{"formula": "Ga4Cl7", "sg": "R-3m, #166", "case": "pressure: 4 GPa", "xc": "r2SCAN meta-GGA", "theoretical band gap [eV]": 3.25}
{"formula": "Cs3ZnCl5", "sg": "I4/mcm, #140", "case": "uniaxially strained by +0.5% along [100]", "xc": "HSE06@PBE", "theoretical band gap [eV]": 5.85}
{"formula": "Sc4InN5", "sg": "R-3m, #166", "case": "uniaxially strained by +0.5% along [11-20]", "xc": "DFT-LDA", "theoretical band gap [eV]": 0.31}
{"formula": "ZrSnSSe3", "sg": "P3m1, #156", "case": "(0001)-plane biaxial strain: -1.2%", "xc": "DFT (PBEsol)", "theoretical band gap [eV]": 0.46}
{"formula": "Ru2Pt", "sg": "R32, #155", "xc": "r2SCAN+rVV10", "theoretical band gap [eV]": 0.00}
{"formula": "ZrTa2WC4", "sg": "Cmmm, #65", "case": "(010)-plane biaxial strain: +3%", "xc": "PW91", "theoretical band gap [eV]": 0.00}
{"formula": "In4S5Se", "sg": "C2, #5", "case": "+1% uniaxial deformation along [100], cell otherwise fixed", "xc": "HSE06@PBE", "remark": "doubtful: the step to a band edge, which was taken from another method's bands, may not hold here", "theoretical band gap [eV]": 1.23}
{"formula": "cubic BaTiO3", "experiment": "band gap 3.41 eV (thermal gap from high-temperature equilibrium conductivity (above 600 C), conductivity minimum vs PO2)", "xc": "optB86b-vdW", "theoretical band gap [eV]": 1.71}
{"formula": "AlBN2", "sg": "P3m1, #156", "xc": "GW (G0W0 from PBE)", "theoretical band gap [eV]": 5.56}
{"formula": "PbZrO3", "sg": "Amm2, #38", "case": "uniaxially strained by -0.75% along [010]", "xc": "HSE06@PBE", "theoretical band gap [eV]": 3.65}
{"formula": "LaCu4Ni", "sg": "Cmmm", "xc": "DFT (PBEsol)", "theoretical band gap [eV]": 0.00}
{"formula": "Zr3Ge3N8", "sg": "R3", "xc": "r2SCAN+rVV10", "theoretical band gap [eV]": 1.44}
{"formula": "Pd3Ni4Ge4Si", "sg": "I4mm", "xc": "LAK", "theoretical band gap [eV]": 0.00}
{"formula": "BaSrZr2O6", "sg": "Pmm2, #25", "xc": "DFT (PBE)", "theoretical band gap [eV]": 3.21}
{"formula": "SnGeTe2", "sg": "Cm, #8", "xc": "B3PW91", "theoretical band gap [eV]": 0.94}
{"formula": "TiCrAlC", "sg": "P3m1, #156", "case": "pressure: 4 GPa", "xc": "DFT (PBEsol)", "theoretical band gap [eV]": 0.00}
{"formula": "hexagonal Li3P", "sg": "P63/mmc, #194", "case": "(11-20)-plane biaxial strain: -0.5%", "xc": "GW (G0W0 from PBE)", "theoretical band gap [eV]": 1.49}
{"formula": "Sb2Te2Se", "case": "sheet", "xc": "DFT (PBEsol)", "theoretical band gap [eV]": 0.84}
{"formula": "Cs2Sn2Cl3Br3", "sg": "Cm, #8", "case": "using the Cs2Ge2Cl3Br3 cell parameters", "experiment": "unstrained CsSnCl1.5Br1.5 (alloy, Pm-3m): band gap 2.26 eV (diffuse reflectance)", "xc": "HSE06 hybrid DFT", "theoretical band gap [eV]": 0.00}
{"formula": "GeSc4Te7", "sg": "P-3m1", "case": "+0.8% biaxial strain in the (0001) plane", "xc": "DFT (PBE)", "theoretical band gap [eV]": 0.43}
{"formula": "MgCdSiGeO6", "sg": "R3, #146", "case": "(0001)-plane biaxial strain: +2.25%", "xc": "revPBE", "theoretical band gap [eV]": 2.55}
{"formula": "SiGe5N8", "sg": "Pm, #6", "case": "(001)-plane biaxial strain: +3%", "xc": "HSE06@PBE", "theoretical band gap [eV]": 3.48}
{"formula": "BeGeCTe", "sg": "I212121", "case": "-2.4% uniaxial strain along [100], other dimensions held", "xc": "DFT (PBEsol)", "theoretical band gap [eV]": 0.00}
{"formula": "AgInO2", "sg": "P3m1, #156", "experiment": "AgInO2 (3-layer polytype, R-3m): band gap 2.05 eV (powder, diffuse reflectance)", "xc": "HSE06+D3(BJ)", "theoretical band gap [eV]": 0.00}